Calculated properties

Task: estimate the vdW-DF3-opt1 result for CdTlIr4Sr4Si2 [I4mm].
Answer: V/N 24 Å3/atom

Task: estimate the HSE06 hybrid DFT result for PdIr2La2 [C2/m].
Answer: V/N 22 Å3/atom

Q: What does r²SCAN+D3(BJ) give for ZnCdMg2O4 [I-42m] (under biaxial strain of +1.6% in the (001) plane)?
A: The V/N is 13 Å3/atom.

Task: estimate the r²SCAN+D3(BJ) result for Zr3Cu4Ga2 [P-62m].
Answer: V/N 16 Å3/atom

Task: estimate the HSE06 hybrid DFT result for Sc2Cd2O5 [R3m].
Answer: V/N 14 Å3/atom

Q: What does DFT (PBEsol) give for Al5N4P [I-4m2]?
A: The V/N is 12 Å3/atom.

Q: What does HSEsol give for ordered Ca5Mg0.5Cd0.5 [I4/mmm]?
A: The V/N is 38 Å3/atom.

When unstrained Cu2GeSe3 (Cc) is measured, the volume is 21.48 Å³/atom (293 K, diffraction).
Q: What does HSE12s give for orthorhombic Cu2GeSe3 (under biaxial strain of -0.5% in the (010) plane)?
A: The V/N is 22 Å3/atom.

Q: What does r²SCAN+D3(BJ)+SOC give for Heusler HfPd2Sn [Fm-3m] (+0.8% biaxial strain in the (001) plane)?
A: The V/N is 17 Å3/atom.

Experimentally, unstrained WN (P-6m2) has a volume of 10.23 Å³/atom (diffraction).
Q: What does LAK give for NbO-type WN (under biaxial strain of +2% in the (001) plane)?
A: The V/N is 12 Å3/atom.

Q: What does DFT (PBEsol) give for Co2HfSi2 [I4/mmm] (-1.5% biaxial strain in the (100) plane)?
A: The V/N is 13 Å3/atom.

Task: estimate the PET-OMat-S (machine-learned potential) result for Y3Zn [P4/mmm].
Answer: V/N 28 Å3/atom